Simulation summary

[HSE06+D3] C6H12Se2 in P-1, at 2 GPa: calculated min. direct gap = 2.800 eV
[HSE06] ZnTiCl6 in Fm-3m: calculated min. direct gap = 2.857 eV
[r²SCAN+rVV10] C6H2F4O2 in P21/c, at 0.5 GPa: calculated min. direct gap = 3.288 eV
[r²SCAN+rVV10] Pb2Sb2S3Po2 in P-3m1: calculated min. direct gap = 0.169 eV
[HSEsol] TiSnO4 in P2_12_12_1: calculated min. direct gap = 4.424 eV
[TASK] In4Al3As4P3 in R3m, at 6 GPa: calculated min. direct gap = 1.924 eV
[HSEsol] CSe2 in P42/mnm, at 1.5 GPa: calculated min. direct gap = 2.482 eV
[HSEsol] Tl2PdF3I in Amm2: calculated min. direct gap = 1.949 eV
[DD-PBE0] C2H6N10S2 in P-1: calculated min. direct gap = 4.404 eV
[B3PW91] In2Al4As5Sb in P3m1, at 8 GPa: calculated min. direct gap = 1.962 eV
[r²SCAN+D3(BJ)] C30H18 in P2_1/c, pressure: 2 GPa: calculated min. direct gap = 2.496 eV
[r²SCANh] Ga3AlTeSe3 in P3m1, (0001)-plane biaxial strain: +1.5%, cell clamped out of plane: calculated min. direct gap = 1.207 eV
[rev-vdW-DF2] 2H beta-CuCNS: calculated min. direct gap = 2.027 eV [expt.: CuCNS (rhombohedral beta-CuCNS, R3m): smallest direct gap = 3.84 eV (film, UV-vis absorption)]
[HSE06] LaMoN3 in P2_1/m, -2% (001) biaxial strain: calculated min. direct gap = 2.287 eV
[B1WC] chalcopyrite silver aluminum sulfide in I-42d: calculated min. direct gap = 3.065 eV, E − E(Ama2) = -104.7 meV/atom [expt.: band gap = 3.13 eV (single crystal, room-temperature gap)]
[revPBE0] Ba2Sc2O5 in P4/mmm, at 6 GPa: calculated min. direct gap = 3.864 eV